{"formula": "Hf1 Mg4 O12 W2", "sg": "R-3, rhombohedral", "xc": "HSE06", "calculated band-gap energy [eV]": 4.6}
{"formula": "Al4 La2 O15 Sr6", "sg": "Cc, monoclinic", "xc": "HSE06", "V/N [Å3/atom]": 14}
{"formula": "Ru3 Sb2 Zr2", "sg": "R3m, rhombohedral", "xc": "r2SCAN", "bulk modulus [GPa]": 180}
{"formula": "rock-salt PbS", "xc": "r2SCAN+rVV10", "bulk modulus [GPa]": 61, "experimental value": "bulk modulus 52.9 GPa"}
{"formula": "LiNbO3-type NiTiO₃", "xc": "r2SCAN+U, with HSE06's ε∞", "low-frequency dielectric constant": 22, "experimental value": "NiTiO3 (R-3): static permittivity 17.8 (ceramic, microwave frequency (GHz))"}
{"formula": "La1 N3 O3 Sr1 Ta2", "sg": "Pmc2₁, orthorhombic", "xc": "HSE06", "calculated smallest direct gap [eV]": 2.46, "volumetric mass density [g/cc]": 8.59}
{"formula": "Cu5Al9TiS20", "sg": "Cm", "case": "(10-1) surface", "xc": "r2SCAN", "surface formation energy [J/m²]": 0.5}
{"formula": "Cd1 Ge1 Pb2 Te4", "sg": "R-3m, rhombohedral", "case": "start: r²SCAN, carriers: holes", "xc": "G0W0 from r2SCAN, with spin-orbit coupling where it matters, at 300 K", "valence-band density of states mass from G₀W₀ [m0]": 0.49}
{"formula": "Al1 As2 Cl1 K2 Zn1", "sg": "I-4m2, tetragonal", "xc": "r2SCANh", "V/N [Å3/atom]": 25}
{"formula": "Co2 Ga1 Ge2 Ni1", "sg": "Cmmm, orthorhombic", "xc": "PBEsol", "magnetic moment [μB per atom]": 0.0}
{"formula": "beta-FeB", "xc": "r2SCAN", "maximum atomic magnetic moment μ_max [Bohr magnetons]": 2.19, "magnetization [T]": 0.00, "spin polarization ratio at the Fermi energy (absolute value) [%]": 0.00, "energy of the lowest non-ferromagnetic order relative to the ferromagnetic state [meV per magnetic atom]": -11, "experimental value": "ordered moment 1.1 μB (for Fe, 4 K, magnetisation), saturation moment per atom 0.56 μB (FeB type, bulk magnetic measurements)"}
{"formula": "Ge1 Mo6 Os1", "sg": "Pm-3, cubic", "xc": "linear response in r2SCAN", "EPC constant λ": 1.11}
{"formula": "wurtzite-derived Zn₂PN₃", "xc": "r2SCAN+rVV10", "magnetic moment [μB per atom]": 0.0}
{"formula": "Bi1 Sb2 Sc3", "sg": "P6₃/mmc, hexagonal", "xc": "r2SCAN", "shear modulus [GPa]": 40, "elastic modulus [GPa]": 100}
{"formula": "double perovskite Sr₂MgTeO₆", "sg": "I4/m, tetragonal", "xc": "G0W0 from r2SCAN (with r2SCAN's spin-orbit coupling added)", "calculated direct bandgap E_g,dir (G0W0 with SOC) [eV]": 5.60, "calculated direct QP gap minus fundamental QP gap (G_0W_0, SOC included) [eV]": 0.00}
{"formula": "Co2 Hf2 Sb1 Sn1", "sg": "P-4m2, tetragonal", "xc": "r2SCAN, at 300 K with vibrations", "r2SCAN volume at 300 K including vibrational effects [Å3/atom]": 18.69}
{"formula": "Mg2HfN2", "sg": "P-3m1", "xc": "r2SCAN+rVV10", "volumetric mass density [g/cc]": 6.35, "decomposition energy ΔE_d (compound minus competing phases) [meV atom⁻¹]": 115, "crystal binding energy relative to isolated atoms [eV per atom]": 5.26, "D(E_F) [per eV per atom]": 0.19}
{"formula": "Ag2 Au1 Ge2 P6 Si3", "sg": "Cm, monoclinic", "xc": "r2SCAN", "calculated band-gap energy [eV]": 0.6}
{"formula": "Nb1 Ta1 Te6", "sg": "Amm2, orthorhombic", "xc": "r2SCAN+rVV10", "V/N [Å3/atom]": 27}
{"formula": "Hf1 O8 W2", "sg": "P2₁3, cubic", "xc": "r2SCANh", "remark": "without LO-TO splitting", "maximum zone-center phonon frequency (no LO-TO splitting) [cm^-1]": 1059}
{"formula": "As2O2S", "sg": "P21/c", "xc": "r2SCAN+rVV10", "bulk modulus [GPa]": 20}
{"formula": "Mg5 Ni8 O13", "sg": "P3, trigonal", "case": "temperature: 300", "xc": "Boltzmann equation in PET-OMat, on a structure that the potential relaxed and DFT didn't", "remark": "without scattering by spins", "average κ_L at 300 K (MLIP, BTE) [W/mK]": 10.22, "largest eigenvalue of the κ_l tensor at 300 K (MLIP + BTE) [W/mK]": 12.88, "lowest directional lattice thermal conductivity at 300 K from the Boltzmann transport equation with a machine-learning interatomic potential [W/mK]": 8.89, "MLIP-based Boltzmann-transport lattice thermal conductivity anisotropy (highest/lowest direction) at 300 K": 1.45, "directionally averaged lattice thermal conductivity κ_L of the isotopically pure crystal at 300 K from the phonon BTE with an ML potential [W/mK]": 10.31, "κ_ph(300 K) along a from Boltzmann transport with a machine-learned force field [W/mK]": 8.89}
{"formula": "Ru1 Si1 Tc1", "sg": "Pnma, orthorhombic", "case": "spin-orbit: if heavy", "xc": "linear response in r2SCAN", "EPC constant λ": 0.65}
{"formula": "As12 Ba1 Cs11 Y1 Zr5", "sg": "P1, triclinic", "xc": "r2SCAN", "calculated Kane energy E_P of the lowest direct interband transition [eV]": 0.02}
{"formula": "Co1 Ir4", "sg": "I4/m, tetragonal", "xc": "r2SCAN", "percentage of the positive CTE contribution offset by negative-Grüneisen modes at 300 K (r2SCAN) [%]": 0.00, "mean linear thermal expansion coefficient at 300 K within the full quasi-harmonic approximation (r2SCAN) [×10⁻⁶ K⁻¹]": 7.4, "r2SCAN mismatch in average coefficient of linear thermal expansion at 300 K against a target of 21 × 10⁻⁶/K [×10⁻⁶ K⁻¹]": 14.0}
{"formula": "Hg1 Se3", "sg": "C2, monoclinic", "case": "temperature: 300", "xc": "Boltzmann equation in r2SCAN+rVV10", "orientation-averaged phonon thermal conductivity at 300 K from r²SCAN Boltzmann transport calculations [W/mK]": 0.81, "smallest principal value of the lattice thermal conductivity tensor at 300 K from the Boltzmann transport equation with r²SCAN [W/mK]": 0.68, "max-to-min anisotropy ratio of the phonon thermal conductivity at 300 K from r²SCAN BTE calculations": 1.55, "r2SCAN Boltzmann-equation mean phonon linewidth relative to frequency at 300 K [%]": 3.12, "fractional contribution of intermode tunnelling to κ_ph at T = 300 K from the phonon Boltzmann equation in r2SCAN [%]": 9.60}
{"formula": "BaCa2", "sg": "I4/mmm", "xc": "r2SCAN", "volumetric mass density [g/cc]": 2.38, "decomposition energy ΔE_d (compound minus competing phases) [meV atom⁻¹]": 36, "crystal binding energy relative to isolated atoms [eV per atom]": 2.04, "D(E_F) [per eV per atom]": 1.17}
{"formula": "As3 Hg1 P1 Si2 Zn1", "sg": "Pc, monoclinic", "xc": "r2SCANh, of the electrons alone, at long wavelengths", "birefringence": 0.035, "refractive index n": 3.373}
{"formula": "Fe2 Si1 Ti1", "sg": "Fm-3m, cubic", "xc": "r2SCAN", "bulk modulus [GPa]": 251}
{"formula": "Ba2 Lu1 S6 Ta1(0 0 1) slab", "sg": "P2₁/c, monoclinic", "xc": "r2SCAN", "remark": "may be polar", "surface formation energy [J/m²]": 0.6}
{"formula": "Bi4 O13 Ta18", "sg": "P4/mmm, tetragonal", "xc": "r2SCAN", "volumetric mass density [g/cc]": 13.03, "decomposition energy ΔE_d (compound minus competing phases) [meV atom⁻¹]": 92, "crystal binding energy relative to isolated atoms [eV per atom]": 6.94, "D(E_F) [per eV per atom]": 0.35}
{"formula": "WAs2Te2", "sg": "P3m1", "xc": "TASK", "TASK-calculated energy separation between the lowest direct gap and the fundamental gap [eV]": 0.19}